Simulation summary

[vdW-DF-cx] Pd2AuAg [C2/m] (remark: without LO-TO splitting): maximum zone-center phonon frequency (no LO-TO splitting) = 208 cm^-1
[LDA] CdGeSe2 [I4/mcm, #140] (remark: doubtful: it relaxed to a cell whose proportions differ from the given one's by over 8%; without LO-TO splitting): maximum zone-center phonon frequency (no LO-TO splitting) = 236 cm^-1
[PET-MAD-S 1.6 (machine-learned potential)] ZnSiN2 [R3m], on the lattice of ZnGeN2 (remark: without LO-TO splitting): maximum zone-center phonon frequency (no LO-TO splitting) = 951 cm^-1
[WC] wurtzite CdTe [P63mc], at 1.5 GPa (remark: without LO-TO splitting): maximum zone-center phonon frequency (no LO-TO splitting) = 159 cm^-1 [measured: CdTe (F-43m) at ambient pressure: highest zone-centre phonon 141 cm⁻¹ (Raman scattering)]
[MACE-MPA-0 (machine-learned potential)] TaMo3C4 [Pm-3m, #221] (remark: without LO-TO splitting): maximum zone-center phonon frequency (no LO-TO splitting) = 396 cm^-1
[PET-OMat-S (machine-learned potential)] CdF2, 2D form, uniaxial strain of +3.2% parallel to the shortest primitive vector, no Poisson relaxation (remark: without LO-TO splitting): maximum zone-center phonon frequency (no LO-TO splitting) = 287 cm^-1
[PBEsol] TiN (remark: without LO-TO splitting): maximum zone-center phonon frequency (no LO-TO splitting) = 534 cm^-1
[rigid-ion Morse (force field)] Ba2ZrTiO6 [Fm-3m, #225], +1.5% strain along [110], no Poisson relaxation (remark: without LO-TO splitting): maximum zone-center phonon frequency (no LO-TO splitting) = 834 cm^-1